Simulation summary

tetragonal Al<sub>2</sub>ZnGeN<sub>4</sub> (P-42m, no. 111)
functional: r2SCAN meta-GGA
volume: 11 Å³ per atom

monoclinic Pt<sub>5</sub>Ni<sub>8</sub>Co<sub>2</sub> (C2/m, no. 12)
functional: r2SCAN meta-GGA
volume: 12 Å³ per atom

tetragonal Re<sub>2</sub>CaO<sub>8</sub> (I-4, no. 82)
functional: r2SCAN meta-GGA
volume: 15 Å³ per atom

tetragonal CaK<sub>2</sub>F<sub>4</sub> (I4/mmm, no. 139)
functional: r2SCAN meta-GGA
volume: 18 Å³ per atom

cubic NbC
functional: r2SCAN+rVV10
volume: 11 Å³ per atom
measured: volume 11.16 Å³/atom (diffraction)

SrBi7V8O32 (P1)
functional: r2SCAN meta-GGA
volume: 13 Å³ per atom

InTa6Si6N15 (P-62m)
functional: r2SCAN meta-GGA
volume: 12 Å³ per atom

orthorhombic VZr<sub>2</sub>ScN<sub>4</sub> (Cmmm, no. 65)
functional: r2SCAN meta-GGA
volume: 11 Å³ per atom

orthorhombic ZnCu<sub>2</sub>Ca<sub>2</sub> (Immm, no. 71)
functional: DFT (PBEsol)
volume: 20 Å³ per atom

orthorhombic Pt<sub>2</sub>CuO<sub>3</sub> (Ama2, no. 40)
functional: r2SCAN meta-GGA
volume: 12 Å³ per atom

monoclinic Hf<sub>2</sub>K<sub>2</sub>O<sub>5</sub> (C2/m, no. 12)
functional: r2SCAN meta-GGA
volume: 18 Å³ per atom

HfMoSi2N5 (R3m)
functional: r2SCAN meta-GGA
volume: 11 Å³ per atom

tetragonal Cd<sub>2</sub>SiTe<sub>4</sub> (I-4, no. 82)
functional: r2SCAN+rVV10
volume: 32 Å³ per atom

monoclinic SnPb<sub>7</sub>Cs<sub>8</sub>O<sub>12</sub> (Pm, no. 6)
functional: HSE06 hybrid DFT
volume: 29 Å³ per atom

trigonal Pd<sub>2</sub>Re (P-3m1, no. 164)
functional: r2SCAN meta-GGA
volume: 15 Å³ per atom

rhombohedral MoY<sub>3</sub>O<sub>6</sub> (R-3, no. 148)
functional: r2SCAN+U
volume: 14 Å³ per atom